First-principles data

Task: estimate the PBEsol+SOC result for BaAgTeF (space group No. 129) (fixed EuAgTeF cell).
Answer: computed Eg^dir 1.326 eV

Task: estimate the GW (G0W0@LDA) result for InAl₃P₄ (space group No. 38).
Answer: computed Eg^dir 2.197 eV

Q: What does rVV10 give for C₂₆H₁₆O₂ (space group No. 14) (remark: doubtful: the cell isn't fully relaxed)?
A: The computed Eg^dir is 1.742 eV.

Task: estimate the HSE06 result for MgHgZn₂Te₄ (space group No. 38).
Answer: computed Eg^dir 1.355 eV

Task: estimate the HSE06+D3(BJ) result for Mo₃Se₄Te₂ (space group No. 156) (at a pressure of 3 GPa).
Answer: computed Eg^dir 1.173 eV

Q: What does HSE06 give for GeC (space group No. 194)?
A: The computed Eg^dir is 1.200 eV.

Q: What does TASK give for Na₂ZnSiSe₄ (space group No. 82)?
A: The computed Eg^dir is 4.311 eV.

Task: estimate the evGW@r2SCAN result for C₁₀H₁₀Cl₂ZnN₆O₂ (space group No. 2).
Answer: computed Eg^dir 6.366 eV

Task: estimate the revPBE0 result for InGa4Sb5 (space group Cm).
Answer: computed Eg^dir 1.050 eV

Q: What does GLLB-SC give for InGa₅Al₂As₈ (space group No. 5) (at a pressure of 3 GPa)?
A: The computed Eg^dir is 1.502 eV.

Q: What does evGW@r2SCAN give for K₂CaBr₄ (space group No. 139) (fixed Rb₂CaBr₄ cell)?
A: The computed Eg^dir is 7.594 eV.

Task: estimate the HSE06 result for NaLaZr₂O₆ (space group No. 15).
Answer: computed Eg^dir 5.354 eV and ΔE relative to R3 106.7 meV atom⁻¹

Task: estimate the CAM-B3LYP result for Cs2Na2NiPdSe4 (space group Pmm2).
Answer: computed Eg^dir 4.152 eV

Q: What does r2SCANh give for Ga3AlPAs3 (space group Pmm2) (+3% uniaxial strain along [100], other dimensions held)?
A: The computed Eg^dir is 1.745 eV.

Task: estimate the HSE06+D3 result for GaAlSe₂ (space group No. 187) (fixed GaAlTe₂ cell).
Answer: computed Eg^dir 0.998 eV

Q: What does HSE06+D3(BJ) give for AuGaCl₄ (space group No. 2)?
A: The computed Eg^dir is 4.036 eV.

Task: estimate the B1WC result for MoO₃-II (shear strain of +4.5% between the [100] and [010] directions).
Answer: computed Eg^dir 4.090 eV and median energy of optical excitations 7.078 eV
As measured, MoO3 (orthorhombic alpha-MoO3, Pnma) has a smallest direct gap of 3.2 eV (nanostructure, diffuse reflectance spectroscopy).

Q: What does r²SCAN give for Pb₂MgSSe₂ (space group No. 107)?
A: The computed Eg^dir is 1.338 eV.

Task: estimate the WC result for MgZnO2 (space group C2/m).
Answer: computed Eg^dir 2.319 eV
Experiment gives MgZnO2 (alloy, P63mc) a band gap of 4.5 eV (film).

Q: What does HSE06 give for B4SbAsP2 (space group Pm) (+1.5% shear strain between [010] and [001])?
A: The computed Eg^dir is 1.272 eV, the hole effective mass (harmonic mean over directions) is 0.322 m_e, the ΔE vs. the undeformed cell is 1.073 meV atom⁻¹ and the stress in shear is 1.701 GPa.

Task: estimate the B3PW91 result for Mg8TiSi3Se16 (space group Pm).
Answer: computed Eg^dir 3.142 eV

Q: What does r²SCAN give for MgZn2O3 (space group P-3m1) (+0.8% biaxial strain in the (0001) plane)?
A: The computed Eg^dir is 2.183 eV.
In experiments on MgZn2O3 (alloy, P63mc), the band gap is 3.99 eV (film, optical transmission).

Q: What does HISS give for Ti₂Fe₂Rh₂GaAl (space group No. 115) (shear strain of +2.25% between the [100] and [001] directions)?
A: The computed Eg^dir is 1.494 eV, the ΔE vs. the undeformed cell is 3.500 meV atom⁻¹ and the stress in shear is 3.887 GPa.

Task: estimate the HSE06 result for KRbCd₂Sb₂Cl₁₂ (space group No. 5) (fixed KRbCd₂Ir₂Cl₁₂ cell).
Answer: computed Eg^dir 4.211 eV